We ran r²SCAN+rVV10 on Sn4SeS3 (No. 8) and found that its Γ-point frequency of the computational cell's topmost phonon branch is 245.5 cm^-1 and its mixing enthalpy with respect to P21/m SnS and P21/m SnSe is 3.207 meV atom⁻¹.

We ran DD-r²SCANH on Zn3CdSSe2Te (No. 8) and found that its computed electronic band gap is 2.1 eV.

When Zr2VC3 (I4/mmm) is calculated with PBEsol, the ΔH_f is -0.6 eV/atom.

We ran optB88-vdW on SrAgZn (No. 129) and found that its DOS within ~0.2 eV of E_F is 0.564 states/eV per atom.

We ran LDA on ScCo3B2 (No. 191) (+3% strain applied along the [11-20] axis) and found that its V/N is 10 Å^3/atom. When unstrained ScCo3B2 (P6/mmm) is measured, the volume is 10.23 Å³/atom (diffraction).

We ran r2SCAN on V4B2SnGe (No. 187) and found that its ΔH_f is -0.3 eV/atom.

When CaPb2SnTe4 (No. 10) (+2.4% axial strain along [001] at fixed cross-section) is calculated with WC, the strain energy per atom is 4.254 meV atom⁻¹ and the tension-positive uniaxial stress is 1.715 GPa.

We ran PET-OMAD-S (machine-learned potential) on Ga4As2BiP (I-4) and found that its polycrystalline transverse sound velocity is 2.413 km s⁻¹ and its Θ_D (elastic) is 277.2 K.

We ran HSE06 on aluminum monoxycarbide (No. 166) ((11-20) biaxial strain, ε = +3%) (remark: without LO-TO splitting) and found that its highest phonon wavenumber at q = 0 (without LO–TO splitting) is 747 cm^-1.

We ran HSE06 on MgHg3ZnS5 (No. 160) and found that its electron band mass is 0.13 m_0.

We ran r²SCAN+D3(BJ)-ATM on CsNa2LaCl6 (R3) and found that its lowest q = 0 optical phonon frequency ν_opt (minus sign if imaginary) is 42.71 cm^-1, its direction-averaged optical dielectric constant is 2.606, its long-wavelength refractive index n_∞ averaged over polarisation directions is 1.614 and its Δn (n_e − n_o) is -0.015.

We ran r2SCAN on TiCoNiGa (No. 119) (under 4 GPa) and found that its lattice parameter along the a axis is 3.804 Å, its c lattice constant is 6.610 Å, its volumetric mass density is 8.166 g cm⁻³, its mean NN distance is 2.520 Å and its mean distance d_avg of the 12 nearest atoms from the Ni site is 2.576 Å.